Simulation summary

r²SCAN run on Bi₃Ga₃Au₄ (P3m1), fixed Au₄Ga₃Sb₃ cell finished: density of states within about 0.2 eV of the Fermi energy = 0.346 states/eV per atom
r²SCAN run on ThSi2-type YSi₂, (110)-plane biaxial strain: +0.5% finished: density of states within about 0.2 eV of the Fermi energy = 0.402 states/eV per atom, elastic strain energy = 0.511 meV per atom, average of the two in-plane principal stresses (tension taken as positive) = 0.843 GPa
v2-sregTM run on B2 MnNi, +2% strain along the [001] axis, no transverse cell relaxation finished: density of states within about 0.2 eV of the Fermi energy = 0.731 states/eV per atom, average electron speed at the Fermi level = 3.242 10⁵ m/s, spin polarization ratio near the Fermi energy = -58.35 %, largest single-site spin moment (m_max) = 3.563 Bohr magnetons
r2SCAN-L run on InAlSr₆O₂ (Fm3̄m), (001)-plane biaxial strain: +1.5% finished: density of states within about 0.2 eV of the Fermi energy = 0.866 states/eV per atom
r²SCAN run on VCo3 (Pm-3m), +2% biaxial strain in the (111) plane finished: density of states within about 0.2 eV of the Fermi energy = 0.699 states/eV per atom, average electron speed at the Fermi level = 2.955 10⁵ m/s, elastic strain energy = 15.49 meV per atom, average of the two in-plane principal stresses (tension taken as positive) = 11.29 GPa
optB88-vdW run on 1T-NbSe₂, -2.4% [11̄00] uniaxial strain finished: density of states within about 0.2 eV of the Fermi energy = 0.584 states/eV per atom, average electron speed at the Fermi level = 4.632 10⁵ m/s
LDA run on L10 PdFe (P4/mmm) finished: density of states within about 0.2 eV of the Fermi energy = 0.620 states/eV per atom, average electron speed at the Fermi level = 4.712 10⁵ m/s, spin polarization ratio near the Fermi energy = -56.46 %, largest single-site spin moment (m_max) = 2.827 Bohr magnetons; vs experiment: ordered moment = 3.01 μB (for Fe, extrapolated from room temperature to 0 K, by neutron diffraction)
LDA run on Y4SnSiS2 (I-4m2) finished: density of states within about 0.2 eV of the Fermi energy = 0.255 states/eV per atom
optPBE-vdW run on Cr₂Ta₅ (R3̄m), (0001)-plane biaxial strain: -1.5% finished: density of states within about 0.2 eV of the Fermi energy = 1.184 states/eV per atom, elastic strain energy = 6.909 meV per atom, average of the two in-plane principal stresses (tension taken as positive) = -4.007 GPa
r²SCAN run on Pt₅Os₄ (I4/mmm) finished: density of states within about 0.2 eV of the Fermi energy = 0.917 states/eV per atom, shear modulus (VRH average) = 153.7 GPa, Young's modulus (Voigt–Reuss–Hill average) = 397.7 GPa, elastic modulus C11 = 506.1 GPa, elastic modulus C12 = 211.5 GPa, elastic modulus C13 = 235.2 GPa
PBEsol run on NiCaO₂ (P4/mmm) finished: density of states within about 0.2 eV of the Fermi energy = 0.594 states/eV per atom, average electron speed at the Fermi level = 2.486 10⁵ m/s, spin polarization ratio near the Fermi energy = -53.22 %, largest single-site spin moment (m_max) = 0.367 Bohr magnetons
BLYP run on YPd2Al (P63/mmc), +2% biaxial strain in the (0001) plane finished: density of states within about 0.2 eV of the Fermi energy = 0.579 states/eV per atom, average of the two in-plane principal stresses (tension taken as positive) = 2.880 GPa